crystal  space group  system  measured  functional  remark  result
monoclinic In$_2$AlSb$_2$As  Cm, monoclinic  -  -  DFT (r2SCAN)  -  density 5.164 g/cm³; mean distance to the nearest neighbour 2.601 Å; lattice constant a 14.65 Å; lattice constant b 4.442 Å; lattice constant c 6.274 Å; β of the conventional cell 115.0 °
tetragonal Np  P4/nmm, tetragonal  -  density 19.36 g/cm³ (β, tetragonal, phase stable 553-850 K), a = 4.9, c = 3.39 Å (β (Ad), form stable at 278-540 C)  DFT (PBEsol)  -  density 22.26 g/cm³; mean distance to the nearest neighbour 2.525 Å; lattice constant a 4.558 Å; lattice constant c 3.405 Å; shortest distance from Np to another atom 2.525 Å
triclinic C$_4$H$_5$N$_3$Te  P-1, triclinic  -  -  r2SCAN+D3(BJ)  -  density 2.489 g/cm³; mean distance to the nearest neighbour 1.204 Å; lattice constant a 6.472 Å; lattice constant b 6.779 Å; lattice constant c 7.415 Å; mean distance from the Te site to its 2 nearest neighbours 2.135 Å
Al8Sn  I4/mmm  -  -  DFT (r2SCAN)  -  density 3.592 g/cm³; mean distance to the nearest neighbour 2.792 Å; lattice constant a 8.830 Å; lattice constant c 3.967 Å; mean distance from the Sn site to its 12 nearest neighbours 2.967 Å
cubic CoAl$_7$  Fm-3m, cubic  -  -  DFT (r2SCAN)  -  density 3.513 g/cm³; mean distance to the nearest neighbour 2.746 Å; lattice constant a 7.767 Å; mean distance from the Al site to its 12 nearest neighbours 2.746 Å
tetragonal Pb$_2$TiTaO$_6$  P4/mmm, tetragonal  -  -  DFT (r2SCAN)  -  density 9.540 g/cm³; mean distance to the nearest neighbour 2.143 Å; lattice constant a 4.004 Å; lattice constant c 8.026 Å; mean distance from the Ti site to its 6 nearest neighbours 2.005 Å
tetragonal Au$_4$Ni  I4/mmm, tetragonal  -  -  DFT (r2SCAN)  -  density 17.48 g/cm³; mean distance to the nearest neighbour 2.745 Å; lattice constant a 2.916 Å; lattice constant c 18.92 Å; mean distance from the Au site to its 12 nearest neighbours 2.869 Å
rock-salt SnS  Fm-3m  -  a = 5.8 Å (diffraction); SnS (orthorhombic, Pnma): density 5.2 g/cm³  DFT (r2SCAN)  -  density 5.102 g/cm³; mean distance to the nearest neighbour 2.906 Å; lattice constant a 5.812 Å; mean distance from the Sn site to its 6 nearest neighbours 2.906 Å
monoclinic Ga$_5$Sb$_3$N$_5$As$_3$  Pm, monoclinic  -  -  DFT (PBEsol)  -  density 6.293 g/cm³; mean distance to the nearest neighbour 2.018 Å; lattice constant a 8.337 Å; lattice constant b 3.190 Å; lattice constant c 10.39 Å; β of the conventional cell 105.7 °
tetragonal Sc$_2$Ir  I4/mcm, tetragonal  -  -  DFT (r2SCAN)  -  density 7.737 g/cm³; mean distance to the nearest neighbour 2.779 Å; lattice constant a 6.431 Å; lattice constant c 5.856 Å; mean distance from the Sc site to its 15 nearest neighbours 3.270 Å
Au9InSn2  P-6m2  -  -  DFT (PBEsol)  -  density 14.31 g/cm³; mean distance to the nearest neighbour 2.748 Å; lattice constant a 3.675 Å; lattice constant c 21.07 Å; mean distance from the Au site to its 12 nearest neighbours 3.186 Å
rhombohedral TiW$_2$Mo$_4$Al  R-3m, rhombohedral  50% unlike-species pairs, R-3m ordering  -  DFT (r2SCAN)  -  density 10.97 g/cm³; mean distance to the nearest neighbour 2.692 Å; lattice constant a 4.466 Å; lattice constant c 43.46 Å
monoclinic Ag$_2$Sb$_2$MnSe$_6$  C2, monoclinic  67% unlike-species pairs, C2 ordering  -  DFT (r2SCAN)  -  density 6.275 g/cm³; mean distance to the nearest neighbour 2.707 Å
monoclinic Ga$_2$AlTe$_4$  C2, monoclinic  -  -  DFT (PBEsol)  doubtful: the cells may differ in a second way, such as a distortion that only some of them made, so their differences needn't come from the stated change  density 5.293 g/cm³; mean distance to the nearest neighbour 2.659 Å
monoclinic Fe$_2$Pd$_8$Pt  C2/m, monoclinic  -  -  DFT (r2SCAN)  -  density 11.95 g/cm³; mean distance to the nearest neighbour 2.638 Å; lattice constant a 13.85 Å; lattice constant b 3.920 Å; lattice constant c 6.213 Å; β of the conventional cell 107.3 °
tetragonal SrCuCl$_4$  I4/mcm, tetragonal  -  -  DFT (r2SCAN)  -  density 3.246 g/cm³; mean distance to the nearest neighbour 2.404 Å; lattice constant a 6.887 Å; lattice constant c 12.64 Å; mean distance from the Cl site to its first shell of neighbours 2.284 Å
tetragonal Ti$_4$RuAu  P4/mmm, tetragonal  -  -  DFT (r2SCAN)  -  density 8.405 g/cm³; mean distance to the nearest neighbour 2.736 Å; lattice constant a 3.039 Å; lattice constant c 10.47 Å; mean distance from the Ti site to its first shell of neighbours 2.876 Å
tetragonal MgAg$_2$GeSe$_4$  I-42m, tetragonal  -  -  hybrid DFT (HSE06)  -  density 5.011 g/cm³; mean distance to the nearest neighbour 2.475 Å; lattice constant a 5.828 Å; lattice constant c 12.27 Å; mean distance from the Se site to its 4 nearest neighbours 2.573 Å
monoclinic La$_2$YAg$_3$O$_6$  C2/m, monoclinic  -  -  DFT (PBEsol)  -  density 6.058 g/cm³; mean distance to the nearest neighbour 2.102 Å; lattice constant a 16.24 Å; lattice constant b 3.687 Å; lattice constant c 7.411 Å; β of the conventional cell 103.7 °
tetragonal Zr$_4$ZnCd  P4/nmm, tetragonal  -  -  DFT (PBEsol)  -  density 7.341 g/cm³; mean distance to the nearest neighbour 2.988 Å; lattice constant a 3.080 Å; lattice constant c 25.89 Å; mean distance from the Zr site to its first shell of neighbours 3.135 Å
Rb2PbBr4  C2/m  -  -  DFT (r2SCAN)  -  density 4.415 g/cm³; mean distance to the nearest neighbour 3.161 Å; lattice constant a 13.84 Å; lattice constant b 4.542 Å; lattice constant c 9.334 Å; β of the conventional cell 116.6 °
orthorhombic Hf$_4$Ag$_3$PdCu$_4$  Cmmm, orthorhombic  -  -  DFT (r2SCAN)  -  density 11.76 g/cm³; mean distance to the nearest neighbour 2.751 Å; lattice constant a 6.647 Å; lattice constant b 17.17 Å; lattice constant c 6.921 Å
monoclinic Rh$_6$SnPb  Cm, monoclinic  -  -  DFT (r2SCAN)  -  density 12.68 g/cm³; mean distance to the nearest neighbour 2.739 Å; lattice constant a 12.73 Å; lattice constant b 7.628 Å; lattice constant c 8.048 Å; β of the conventional cell 108.4 °
monoclinic Pt$_5$Ni$_7$  Cm, monoclinic  -  -  DFT (PBEsol)  -  density 15.39 g/cm³; mean distance to the nearest neighbour 2.502 Å; lattice constant a 11.05 Å; lattice constant b 3.682 Å; lattice constant c 8.239 Å; β of the conventional cell 116.8 °